Calculated properties

a learned potential, quasi-harmonic to first order, on a structure that the potential relaxed and DFT didn't predicts that Mg2Ti2NbN5 (I41/a, No. 88) has a MLIP-predicted c-axis CTE at 300 K of 9.6 ppm/K.
PBE predicts that UIrS3 (Pnma, No. 62) has a maximum on-site magnetic moment of 1.82 Bohr magnetons, a spontaneous magnetization of 0.27 T, a modulus of the electron spin polarization P(E_F) of 63 % and an E(lowest non-FM order) − E(FM) of 19 meV per magnetic atom.
r2SCAN gives La2MgSi2 (P4/mbm, No. 127) a magnetization M of 0.00 μB per atom.
r2SCAN+U predicts that NiHfO2F2 (I41md) has a maximum on-site magnetic moment of 1.73 Bohr magnetons, a spontaneous magnetization of 0.00 T and an E(lowest non-FM order) − E(FM) of -3.3 meV per magnetic atom.
r2SCAN predicts that EuGaGe (P-3m1) has an average volume per atom of 23.2 Å3/atom. Experimentally, EuGaGe (P63/mmc) has a volume of 23.68 Å³/atom (292 K, diffraction).
r2SCAN+U gives Rb2FeO3 (Cmcm) a density of 3.82 g/cc.
r2SCAN gives La2Ni15Rh2 (R-3m) a magnetization M of 0.50 μB per atom.
PBE gives La2Al2SeS5 (Pmc21, No. 26) a calculated energy gap of 1.89 eV.
r2SCAN predicts that TiNiSi (P-62m, No. 189) (remark: the magnetic order is undecided) has a magnetization M of 0.05 μB per atom.
diffusion Monte Carlo on cohesion (with LDA's fixed nodes) gives NaMgSb (P4/nmm) an E_coh (DMC) of 2.36 eV atom⁻¹.
optB88-vdW predicts that MoSCl (F-43m) has an average volume per atom of 19.3 Å3/atom.
PBE gives YV2Si2 (I4/mmm, No. 139) a density of 4.93 g/cc, an E_compound − E_competing phases of 41 meV atom⁻¹, a cohesive energy (E_coh) of 5.45 eV atom⁻¹ and a density of states at the Fermi level of 0.43 per eV per atom.
r2SCAN predicts that YGaTeO6 (P-31c, No. 163) has a magnetization M of 0.00 μB per atom.
PBE predicts that chromium disilicide (CrSi2) (I4/mmm, No. 139) has a calculated energy gap of 0.00 eV. In the lab, CrSi2 (P6222) shows a band gap of 0.36 eV (single crystal, indirect, optical).
PBE predicts that Rb4ZnCrSe4 (Cmme, No. 67) has a magnetization M of 0.00 μB per atom.
r2SCAN+rVV10 predicts that HfZr2O5Te (Pmmn, No. 59) has a density of 7.58 g/cc, an E_compound − E_competing phases of 46 meV atom⁻¹ and a cohesive energy (E_coh) of 7.25 eV atom⁻¹.